Computed values

Task: estimate the r2SCAN with independent particles and r2SCANh's gap result for monoclinic AsSe$_{2}$ (C2, #5) (gap: own, wavelength: 589, thickness: 500).
Answer: spread of the absorption onset energy E$_{onset}$ between polarisations 0.23 eV, abs. coeff. (589 nm) 0.00 per μm, maximum theoretical power conversion efficiency (PCE) of a solar absorber layer 500 nm thick 14.2 % and independent-particle electronic dielectric constant 7.76

Task: estimate the r2SCAN with independent particles and HSE06's gap result for orthorhombic NdGaO$_{3}$ (Pnma, #62) (gap: HSE06, wavelength: 589, thickness: 500).
Answer: spread of the absorption onset energy E$_{onset}$ between polarisations 0.12 eV, abs. coeff. (589 nm) 0.00 per μm, maximum theoretical power conversion efficiency (PCE) of a solar absorber layer 500 nm thick 0.0 %, independent-particle electronic dielectric constant 4.13 and Abbe number (ν$_{d}$) 45.9
In the lab, NdGaO3 (Pnma) shows an electronic permittivity of 4.26 (along c, polarized infrared reflectance).

Q: What does r2SCAN with independent particles and HSE06's gap give for monoclinic SrAuO$_{2}$ (C2/m, #12) (gap: HSE06, wavelength: 589, thickness: 500)?
A: The spread of the absorption onset energy E$_{onset}$ between polarisations is 0.09 eV, the abs. coeff. (589 nm) is 0.00 per μm, the maximum theoretical power conversion efficiency (PCE) of a solar absorber layer 500 nm thick is 2.3 %, the independent-particle electronic dielectric constant is 5.29 and the Abbe number (ν$_{d}$) is 11.3.

Task: estimate the r2SCAN with independent particles and HSE06's gap result for Sr4Ta6O19 (I23) (gap: HSE06, wavelength: 589, thickness: 500).
Answer: spread of the absorption onset energy E$_{onset}$ between polarisations 0.00 eV, abs. coeff. (589 nm) 0.00 per μm, maximum theoretical power conversion efficiency (PCE) of a solar absorber layer 500 nm thick 0.0 %, independent-particle electronic dielectric constant 3.95 and Abbe number (ν$_{d}$) 30.9